Simulation summary

| crystal | symmetry | system | functional | result | expt. |
|---|---|---|---|---|---|
| TaVWN3 | Amm2 | +2.4% uniaxial strain along [001] | r2SCAN | cell parameter a 2.798 Å; unit-cell parameter b 2.846 Å; lattice constant c 15.16 Å; ρ_calc 12.60 g/cc; average nearest-neighbor distance ⟨dNN⟩ 2.166 Å; shortest center-to-vertex distance in the Ta coordination polyhedron 2.179 Å | - |
| Ti5Mo2C3N4 | Cm | -1.5% biaxial strain in the (001) plane | PBEsol | cell parameter a 12.91 Å; unit-cell parameter b 2.958 Å; lattice constant c 7.459 Å; ρ_calc 6.559 g/cc; average nearest-neighbor distance ⟨dNN⟩ 2.082 Å; shortest center-to-vertex distance in the Ti coordination polyhedron 2.067 Å | - |
| rock salt SnSb | - | - | PBE | cell parameter a 6.181 Å; ρ_calc 6.763 g/cc; average nearest-neighbor distance ⟨dNN⟩ 3.091 Å; shortest center-to-vertex distance in the Sn coordination polyhedron 3.091 Å; longest Sn–neighbour distance in the first coordination sphere 3.091 Å | a = 6.13 Å (NaCl type), density = 6.94 g/cm³ (B1) |
| Al2O3 | R-3 | - | PBE | cell parameter a 4.850 Å; lattice constant c 13.57 Å; ρ_calc 3.675 g/cc; average nearest-neighbor distance ⟨dNN⟩ 1.865 Å | Al2O3 (phase not stated): density = 4 g/cm³ (fiber) |
| IrCo2Al6 | P4/mmm | P = 4 GPa | PBE | cell parameter a 4.129 Å; lattice constant c 8.070 Å; ρ_calc 5.697 g/cc; average nearest-neighbor distance ⟨dNN⟩ 2.450 Å; Ir-site bond length averaged over the 10 nearest neighbours 2.555 Å | - |
| Zn5SSe4 | R3m | -0.5% biaxial strain in the (0001) plane | PBEsol | cell parameter a 3.922 Å; lattice constant c 48.45 Å; ρ_calc 5.209 g/cc; average nearest-neighbor distance ⟨dNN⟩ 2.393 Å; shortest center-to-vertex distance in the S coordination polyhedron 2.317 Å; longest S–neighbour distance in the first coordination sphere 2.367 Å | - |
| NiSi2 | Fm-3m | - | r2SCAN | cell parameter a 5.380 Å; ρ_calc 4.899 g/cc; average nearest-neighbor distance ⟨dNN⟩ 2.330 Å; shortest center-to-vertex distance in the Si coordination polyhedron 2.330 Å; longest Si–neighbour distance in the first coordination sphere 2.330 Å | a = 5.407 Å (bulk), density = 4.859 g/cm³ (C1, X-ray) |
| In2ClI | Amm2 | - | rVV10 | cell parameter a 4.744 Å; unit-cell parameter b 4.688 Å; lattice constant c 12.43 Å; ρ_calc 4.712 g/cc; average nearest-neighbor distance ⟨dNN⟩ 3.055 Å; shortest center-to-vertex distance in the In coordination polyhedron 2.896 Å | - |
| HgZnSSe | P3m1 | - | PBEsol | cell parameter a 4.063 Å; lattice constant c 6.683 Å; ρ_calc 6.551 g/cc; average nearest-neighbor distance ⟨dNN⟩ 2.409 Å | - |
| Hf3ZrSe4Te4 | - | two-dimensional structure | PBE | cell parameter a 7.728 Å; average nearest-neighbor distance ⟨dNN⟩ 2.753 Å; geometric thickness (center to center of the outermost atoms) 3.364 Å; shortest center-to-vertex distance in the Se coordination polyhedron 2.670 Å; longest Se–neighbour distance in the first coordination sphere 2.701 Å | - |
| HfTaO4 | R-3m | - | PBE | cell parameter a 3.548 Å; lattice constant c 17.64 Å; ρ_calc 10.97 g/cc; average nearest-neighbor distance ⟨dNN⟩ 2.178 Å; minimum distance from Ta to any other atom 2.173 Å | - |
| VNbO4 | Cmmm | ε_biax = +1.2% in the (001) plane | PBEsol | cell parameter a 6.647 Å; unit-cell parameter b 6.740 Å; lattice constant c 2.923 Å; ρ_calc 5.271 g/cc; average nearest-neighbor distance ⟨dNN⟩ 1.980 Å; shortest center-to-vertex distance in the Nb coordination polyhedron 2.008 Å | - |
| Cu2TeSe | P-6m2 | P = 6 GPa | PBE | cell parameter a 4.094 Å; lattice constant c 17.59 Å; ρ_calc 6.510 g/cc; average nearest-neighbor distance ⟨dNN⟩ 2.419 Å; mean first-shell distance ⟨R⟩ for the Te site 2.474 Å | - |
| HfTi7Si7Ge | Pm | P = 4.5 GPa | r2SCAN | cell parameter a 6.514 Å; unit-cell parameter b 3.632 Å; lattice constant c 9.996 Å; ρ_calc 5.496 g/cc; average nearest-neighbor distance ⟨dNN⟩ 2.476 Å; shortest center-to-vertex distance in the Hf coordination polyhedron 2.614 Å | - |
| CaLaSn6 | P4/mmm | ε_biax = +1% in the (110) plane | PBEsol | cell parameter a 4.725 Å; lattice constant c 9.488 Å; ρ_calc 6.986 g/cc; average nearest-neighbor distance ⟨dNN⟩ 3.315 Å; shortest center-to-vertex distance in the Ca coordination polyhedron 3.315 Å; longest Ca–neighbour distance in the first coordination sphere 3.368 Å | - |
| AgCuZn2 | P4/mmm | uniaxially strained by +3% along [110] | PBE | cell parameter a 3.081 Å; lattice constant c 6.199 Å; ρ_calc 8.531 g/cc; average nearest-neighbor distance ⟨dNN⟩ 2.615 Å; shortest center-to-vertex distance in the Zn coordination polyhedron 2.567 Å; longest Zn–neighbour distance in the first coordination sphere 3.081 Å | - |
| Mg3Mn4O7 | Immm | - | PBEsol | cell parameter a 3.050 Å; unit-cell parameter b 4.261 Å; lattice constant c 21.48 Å; ρ_calc 4.813 g/cc; average nearest-neighbor distance ⟨dNN⟩ 2.120 Å; shortest center-to-vertex distance in the Mg coordination polyhedron 2.090 Å | - |
| NbSi5C6 | P3m1 | +1.6% biaxial strain in the (0001) plane | PBEsol | cell parameter a 3.166 Å; lattice constant c 15.57 Å; ρ_calc 3.753 g/cc; average nearest-neighbor distance ⟨dNN⟩ 1.919 Å; shortest center-to-vertex distance in the Si coordination polyhedron 1.894 Å; longest Si–neighbour distance in the first coordination sphere 1.926 Å | - |
| SnGeSi2O8 | Pm | - | PBEsol | cell parameter a 4.363 Å; unit-cell parameter b 2.870 Å; lattice constant c 8.894 Å; ρ_calc 5.599 g/cc; average nearest-neighbor distance ⟨dNN⟩ 1.835 Å; angle β between the conventional lattice vectors a and c 90.09 deg | - |
| Sn3Ge5 | Pm | ε_biax = +1% in the (001) plane | r2SCAN | cell parameter a 7.462 Å; unit-cell parameter b 4.296 Å; lattice constant c 7.401 Å; ρ_calc 5.348 g/cc; average nearest-neighbor distance ⟨dNN⟩ 2.573 Å; shortest center-to-vertex distance in the Sn coordination polyhedron 2.605 Å | - |
| ThMn2 | P63/mmc | ferromagnetic (11-20) planes stacked antiferromagnetically | PBEsol | cell parameter a 5.174 Å; lattice constant c 8.408 Å; ρ_calc 11.54 g/cc; average nearest-neighbor distance ⟨dNN⟩ 2.695 Å | - |
| orthorhombic SnS | Pnma | ε_biax = +2.4% in the (100) plane | rVV10 | cell parameter a 11.32 Å; unit-cell parameter b 4.162 Å; lattice constant c 4.541 Å; ρ_calc 4.682 g/cc; average nearest-neighbor distance ⟨dNN⟩ 2.682 Å; shortest center-to-vertex distance in the Sn coordination polyhedron 2.682 Å | SnS (Pnma): a = 11.188, b = 3.977, c = 4.318 Å (295 K, powder XRD, on the paper's own axes); unstrained SnS (orthorhombic, Pnma): density = 5.08 g/cm³ |
| Ru5Ir | P-6m2 | uniaxially strained by +0.8% along [1-100] | PBEsol | cell parameter a 2.711 Å; lattice constant c 12.77 Å; ρ_calc 14.32 g/cc; average nearest-neighbor distance ⟨dNN⟩ 2.624 Å; shortest center-to-vertex distance in the Ru coordination polyhedron 2.610 Å; longest Ru–neighbour distance in the first coordination sphere 2.711 Å | - |
| YLuAl2O6 | P-3m1 | - | PBE | cell parameter a 3.418 Å; lattice constant c 11.48 Å; ρ_calc 5.914 g/cc; average nearest-neighbor distance ⟨dNN⟩ 1.938 Å; shortest center-to-vertex distance in the O coordination polyhedron 1.827 Å; longest O–neighbour distance in the first coordination sphere 1.974 Å | - |
| ZrPtS2Se2 | - | two-dimensional structure, uniaxial ε = +4.5% along the shortest lattice translation | r2SCAN | cell parameter a 3.841 Å; unit-cell parameter b 6.037 Å; average nearest-neighbor distance ⟨dNN⟩ 2.474 Å; geometric thickness (center to center of the outermost atoms) 3.126 Å; shortest center-to-vertex distance in the S coordination polyhedron 2.421 Å; longest S–neighbour distance in the first coordination sphere 2.609 Å | - |
| CaZrRh2In10 | Pmmm | uniaxially strained by -2.4% along [001] | PBE | cell parameter a 4.672 Å; unit-cell parameter b 7.500 Å; lattice constant c 9.102 Å; ρ_calc 7.734 g/cc; average nearest-neighbor distance ⟨dNN⟩ 2.872 Å; shortest center-to-vertex distance in the Rh coordination polyhedron 2.727 Å | - |
| Hf3Co3Sb4 | I-43d | - | PBE | cell parameter a 9.095 Å | - |
| Ge2Si3C3Sn2 | R3m | +0.8% biaxial strain in the (0001) plane | PBE | cell parameter a 3.656 Å; lattice constant c 45.09 Å; ρ_calc 4.800 g/cc; average nearest-neighbor distance ⟨dNN⟩ 2.112 Å; shortest center-to-vertex distance in the Ge coordination polyhedron 2.326 Å; longest Ge–neighbour distance in the first coordination sphere 2.397 Å | - |
| SnCdSSe | - | two-dimensional structure | PBEsol | cell parameter a 4.158 Å; unit-cell parameter b 4.299 Å; average nearest-neighbor distance ⟨dNN⟩ 2.558 Å; geometric thickness (center to center of the outermost atoms) 2.713 Å; shortest center-to-vertex distance in the Cd coordination polyhedron 2.491 Å; longest Cd–neighbour distance in the first coordination sphere 2.596 Å | - |
| NbWTi2O8 | Imm2 | - | PBE | cell parameter a 6.725 Å; unit-cell parameter b 6.786 Å; lattice constant c 5.934 Å; ρ_calc 6.138 g/cc; average nearest-neighbor distance ⟨dNN⟩ 1.991 Å; shortest center-to-vertex distance in the Ti coordination polyhedron 1.984 Å | - |
| GaBPAs | P3m1 | ε_biax = -0.8% in the (0001) plane | r2SCAN | cell parameter a 3.554 Å; lattice constant c 6.089 Å; ρ_calc 4.648 g/cc; average nearest-neighbor distance ⟨dNN⟩ 2.155 Å; shortest center-to-vertex distance in the P coordination polyhedron 2.138 Å; longest P–neighbour distance in the first coordination sphere 2.335 Å | - |
| Bi2O2Se | I4/mmm | - | PBEsol | cell parameter a 3.874 Å; lattice constant c 12.15 Å; ρ_calc 9.631 g/cc; average nearest-neighbor distance ⟨dNN⟩ 2.504 Å | a = 3.89 Å (body-centred tetragonal layered, X-ray diffraction) |